First-principles data

Formula  Symmetry  Case  Theory  Remark  Result  measured
W2Se3S  -  isolated sheet, +3% uniaxial strain along a shortest lattice vector  GGA-PBE  -  ionization energy 5.25 eV  -
RbO3Cl  R3m  +1.6% uniaxial strain along [1-100], other dimensions held  GGA-PBE  -  mean distance to the nearest neighbour 1.821 Å; shortest distance from Rb to its first shell of neighbours 3.064 Å; longest distance from Rb to its first shell of neighbours 3.221 Å  -
NbVO5  Cm  +1.5% biaxial strain in the (001) plane  GGA-PBEsol  -  strain normal to the (001) plane -1.360 %  -
Mg2ScTaO6  Pmm2  -  LDA  doubtful: it relaxed to a cell whose proportions differ from the given one's by over 8%  computed smallest direct gap 2.265 eV  -
double perovskite Ba2LuNbO6  -  -  GGA-PBE  -  lattice constant a 8.432 Å; density 7.075 g/cm³; mean distance to the nearest neighbour 2.225 Å  -
TiTaCSi  R3m  -  SCAN  -  density of states within about 0.2 eV of the Fermi level 0.553 states/eV per atom; mean Fermi velocity 4.628 10⁵ m/s  -
In2Ga2Se3Te  Cm  +3% biaxial strain in the (100) plane, other dimensions held  PET-OMAD-S+D3(BJ) (machine-learned potential)  -  energy relative to the unstrained cell 14.26 meV/atom; mean in-plane stress, positive in tension 2.721 GPa  -
Ca2TiVO6  P4/mmm  at 4.5 GPa  GGA-PBEsol  -  volume 10.7 Å³/atom  -
HfPtS4  P2/m  -1.2% biaxial strain in the (100) plane  SCAN  -  computed band gap 0.90 eV  -
zincblende GaN  -  -  r²SCAN  -  volume 11.4 Å³/atom  GaN (P63mc): volume = 11.52 Å³/atom (diffraction)
Sc3InYN5  I4mm  -  PET-OMAD-S (machine-learned potential)  -  bulk modulus 183 GPa  -
AuCuSnSb  P3m1  -  PET-MAD-S 1.6 (machine-learned potential)  -  shear modulus (Hill average) 28.96 GPa; Young's modulus (Hill average) 77.93 GPa; elastic constant C11 122.2 GPa; elastic constant C12 68.67 GPa; elastic constant C13 57.20 GPa; elastic constant C33 147.1 GPa  -